r2SCAN+U predicts that V6O11 [P-1] has a volume of 10.1 Å3/atom. Experimentally, it has a volume of 10.00 Å³/atom (diffraction). r²SCAN gives In2Ga4O9 [P-3c1] a volume of 10.6 Å3/atom. r²SCAN gives tetragonal Zr2Co5AlB2 [P4/mbm, No. 127] a volume of 11.5 Å3/atom. r²SCAN gives Mn2Rh [Cmcm] a volume of 14.0 Å3/atom. r²SCAN gives trigonal K4Zr5O12 [P-3m1, No. 164] a volume of 14.7 Å3/atom. Experimentally, it has a volume of 14.58 Å³/atom (diffraction). r²SCAN gives monoclinic Mg2B2O5 [P2_1/c, No. 14] a volume of 9.5 Å3/atom. Experiment gives Mg2B2O5 (P21/c) a volume of 9.51 Å³/atom (diffraction). r²SCAN predicts that cubic Co4SnS8 [F-43m, No. 216] has a volume of 17.8 Å3/atom. r²SCAN gives monoclinic Ga2Si2O7 [P2_1/c, No. 14] a volume of 10.9 Å3/atom. r²SCAN gives monoclinic Y2MnFeO6 [P2_1/c, No. 14] a volume of 11.2 Å3/atom. r²SCAN predicts that α-Bi has a volume of 36.8 Å3/atom. Experiment gives it a volume of 35.07 Å³/atom (78 K, diffraction). r²SCAN predicts that olivine-type Mg2SnS4 has a volume of 21.9 Å3/atom. r2SCAN+rVV10 predicts that tetragonal In2GeTe [I-42d, No. 122] has a volume of 32.2 Å3/atom.